Computed values

Formula & Symmetry & Case & measured & Functional & Remark & Result \\
\hline
B5AlSb6 & P3m1 & Sn substituting for B (site 3 of 5), 1 in 20 & - & DFT (PBE) & doubtful & D(E) averaged from about 0.4 eV below to about 0.4 eV above EF 0.139 states/eV per atom \\
CrVSe₂ & #164 & - & - & SevenNet-0 (machine-learned potential) & not the ground state & C44 50.95 GPa; Poisson's ratio (Hill) 0.159; longitudinal wave velocity of the polycrystalline aggregate 3.587 km s⁻¹; polycrystalline transverse sound velocity 2.284 km s⁻¹; Debye temperature (elastic) 286.1 K \\
Na4Pd3AuPb4 & C222 & - & - & DFT (PBEsol) & - & D(E) averaged from about 0.4 eV below to about 0.4 eV above EF 0.362 states/eV per atom \\
CsCl (cesium chloride) & #221 & (110)-oriented surface, 14.0 Å film & - & DFT-LDA & - & EA 1.12 eV \\
Cd₂BaP₂(101̄1) surface & #164 & 10.3 Å film & bulk Cd2BaP2 (P-3m1): band gap = 1.46 eV (powder, photoluminescence) & DFT (r2SCAN) & - & theoretical Eg^dir 1.404 eV \\
t-zirconia(100) surface & - & 7.2 Å film & - & DFT (PBE) & - & average nearest-neighbor distance 2.015 Å; separation of the film's two opposite outermost atomic planes 5.687 Å; shortest nearest-neighbor distance 1.998 Å \\
InScYN₃(100) surface & #44 & 5.0 Å film & - & DFT (PBE) & - & work function φ 3.82 eV \\
ordered AlP₀.₈As₀.₂ & #82 & point defect Alᵢ⁰, 40-atom cell, from the pure elements & - & PBE+D3 & doubtful: it includes the strain energy of another functional's geometry & E_f 3.75 eV \\
ordered Ge₁.₅Si₁.₅N₄ & #44 & point defect Al_Ge (4-fold site), 1 in 6 & - & DFT (r2SCAN) & - & ΔE_sub -0.94 eV \\
Ta2O5 & Pmmn & (010) surface, 19.7 Å film & Ta2O5 (phase not stated): electron affinity = 3.2 eV & DFT (PBE) & - & EA 4.53 eV \\
B20 cobalt monosilicide & #198 & point defect Si_Co⁰, 32-atom cell & - & DFT (PBEsol) & - & theoretical energy gap between occupied and unoccupied states 0.000 eV \\
FeBi₂ScO₆ & #146 & point defect Va_Bi⁰ (site 2 of 2), 30-atom cell & - & DFT-LDA & - & total spin moment per cell 12 μB; maximum local spin moment 4.012 μB \\
beta-cobalt aluminide(110) surface & - & 12.0 Å film & - & DFT (PBEsol) & - & γ_surf 2.41 J/m² \\
SnO2 & I-42d & (110) surface, 10.3 Å film & SnO2 (P42/mnm): electron affinity = 4.8 eV & HSE06@PBE & - & EA 5.93 eV \\
ZnGeAsP & I212121 & - & - & DFT-LDA & - & ΔEf -0.16 eV atom⁻¹ \\
LaTaO₄ (lanthanum tantalate) & #12 & (110)-oriented surface, 7.7 Å film & - & DFT (PBEsol) & - & EA 1.96 eV \\
Zn5SSe2Te2 & R3m & - & - & AM05 & - & effective mass of electrons 0.11 mₑ \\
Mo₃TaS₅Se₃ & #156 & point defect In_Mo (next to 6 S), 11.1% In & - & rev-vdW-DF2 & - & lattice parameter a 3.302 Å; c lattice constant 24.87 Å; average nearest-neighbor distance at the 6-coordinate dopant site 2.644 Å; relative change in volume per atom 2.130 % \\
soluble anhydrite (calcium sulfate) & #180 & point defect Va_S⁰, 36-atom cell & - & DFT (PBE) & - & total spin moment per cell 2 μB; maximum local spin moment 0.945 μB \\
Ti4Si3Ge & P2/m & neutral Ti vacancy (site 2 of 5), 32-atom cell, from the pure elements & - & SCAN & doubtful: it includes the strain energy of another functional's geometry & E_f 1.71 eV \\
Ga3B2As5 & Cm & neutral B interstitial, 30-atom cell, from the pure elements & - & DFT (PBEsol) & - & E_f 2.52 eV \\
rock-salt tin selenide & #225 & point defect Cuᵢ⁰, 32-atom cell, from the pure elements & - & DFT (PBE) & doubtful: it includes the strain energy of another functional's geometry & E_f 1.55 eV \\
MoSeTe & #187 & point defect Se_Mo⁰ (next to 6 Te), 24-atom cell, from the pure elements & - & SevenNet-0 (machine-learned potential) & doubtful: it includes the strain energy of another functional's geometry & E_f 1.57 eV \\
TiTa₃Si₄ & #69 & - & - & DFT (PBE) & - & ΔEf -0.31 eV atom⁻¹ \\